DFT results

## stannite-type Cu$_{2}$HgGeS$_{4}$, (001) biaxial strain, ε = +1.5%
GGA-PBEsol results
remark: without LO-TO splitting
top zone-centre optical mode: 360 1/cm

## ordered Mg$_{0.25}$Hg$_{0.25}$Zn$_{0.5}$S in P3m1, trigonal, (0001) biaxial strain, ε = -1.2%
HSE06@PBE results
calculated electronic band gap: 1.85 eV

## zinc-blende InAs in F-43m, +3% biaxial strain in the (110) plane, other dimensions held
GFN1-xTB (tight binding) results
lowest zone-centre optic mode frequency (negative when imaginary): 202.5 1/cm

## VSiC$_{2}$ in P3m1, trigonal, collinear AFM, moments changing sign from one (0001) plane to the next
GGA-PBE results
density of electronic states g(E) within roughly 0.4 eV on either side of the Fermi level: 0.559 states/eV per atom
largest atomic spin magnetic moment: 0.000 μ_B
energy relative to the ferromagnetically initialized configuration: 6.41 meV per V atom

## RuSe$_{2}$ in Pnnm, orthorhombic, constrained to the FeSe$_{2}$ lattice
GGA-PBE results
bulk modulus: 217 GPa

## ZrTi$_{2}$N$_{3}$ in Immm, orthorhombic, uniaxial strain ∥ [010]: -3%
PET-MAD-S 1.6 (machine-learned potential) results
energy relative to the unstrained structure: 16.29 meV atom⁻¹
axial stress under uniaxial loading (tensile positive): -17.12 GPa

## CuInO$_{2}$ in R3m, rhombohedral, at 1.5 GPa
LDA+U results
volume: 12.8 Å3/atom
experiment: CuInO2 (R-3m) at ambient pressure: volume 13.60 Å³/atom (diffraction)

## InGaAl2O6 in R3, -3% biaxial strain in the (10-10) plane
PBE0@PBE results
calculated electronic band gap: 5.50 eV

## Cu2SeP in R-3m
GGA-PBE results
density of electronic states g(E) within roughly 0.2 eV on either side of the Fermi level: 0.565 states/eV per atom
mean magnitude of the group velocity on the Fermi surface: 6.908 10⁵ m/s

## AlNbAs$_{2}$Br$_{2}$, 2D form, -0.8% in-plane biaxial strain
GGA-PBE results
calculated direct band gap: 0.734 eV

## AgLaO$_{2}$ in I4$_{1}$/amd, tetragonal
HSE03 results
calculated direct band gap: 2.456 eV

## HfSiO4 in P-6m2, -3% biaxial strain in the (0001) plane
r2SCAN+rVV10 results
volume: 22.2 Å3/atom
experiment: unstrained HfSiO4 (I41/amd): volume 10.73 Å³/atom (diffraction)

## NiAs-type ScTe
r²SCAN results
density of electronic states g(E) within roughly 0.2 eV on either side of the Fermi level: 0.720 states/eV per atom
mean magnitude of the group velocity on the Fermi surface: 3.274 10⁵ m/s

## TiSSe, 2D form
LDA results
electron work function: 5.67 eV

## GaTe, sheet
revTPSS results
m$_{e}$*: 0.27 mₑ

## BaNaAgSnSe4 in C2, at 4 GPa
GGA-PBE results
remark: doubtful; without LO-TO splitting
top zone-centre optical mode: 245 1/cm

## MoGa$_{7}$ in Fm$\bar{3}$m, cubic
GGA-PBEsol results
density of electronic states g(E) within roughly 0.2 eV on either side of the Fermi level: 0.702 states/eV per atom

## NaLiTaNbO6 in C2, +1% biaxial strain in the (100) plane
SevenNet-l3i5 (machine-learned potential) results
volume: 13.7 Å3/atom

## Zn₃SSeTe in Imm2
LAK results
remark: doubtful: it includes the strain energy of another functional's geometry
formation enthalpy: -0.81 eV per atom

## LuNbO$_{4}$ in P$\bar{4}$m2, tetragonal
GW (G0W0 from PBE) results
remark: doubtful: the step to a band edge, which was taken from another method's bands, may not hold here
calculated direct band gap: 1.667 eV

## BaMoP$_{2}$O$_{8}$ in C2/m, monoclinic
GGA-PBE results
remark: doubtful
density of electronic states g(E) within roughly 0.4 eV on either side of the Fermi level: 0.232 states/eV per atom
spin polarization ratio near the Fermi energy: 99.49 %

## WVO4 in P-6m2
PBE+D3(BJ) results
density: 7.497 g/cm3
average nearest-neighbor distance: 2.002 Å
cell parameter a: 2.793 Å
c: 9.795 Å
mean bond length between the O site and its 3 nearest neighbours: 2.002 Å

## GeSc2SeTe3 in Imm2
PET-OMAD-S (machine-learned potential) results
formation enthalpy: -0.90 eV per atom

## Ti2TaVSi4 in Pmmm
MS2 results
remark: doubtful: it includes the strain energy of another functional's geometry
formation enthalpy: -0.33 eV per atom